Calculated properties

Calculations on tetragonal LaSbSe in P4/nmm with r2SCAN+rVV10 yield a magnetic moment of 0.00 Bohr magnetons per atom.

When La2Co3 (Cmce) is measured, the ordered moment is 0.35 μB (powder, for Co, neutron diffraction). With r²SCAN, we obtain for La2Co3 in P-3m1 a highest magnetic moment on any atom of 1.89 μ_B, a magnetization of 0.49 T, an absolute spin polarisation at the Fermi level of 19 % and a magnetic energy difference ΔE = E_other − E_FM (lowest-energy other order) of 39 meV per magnetic atom.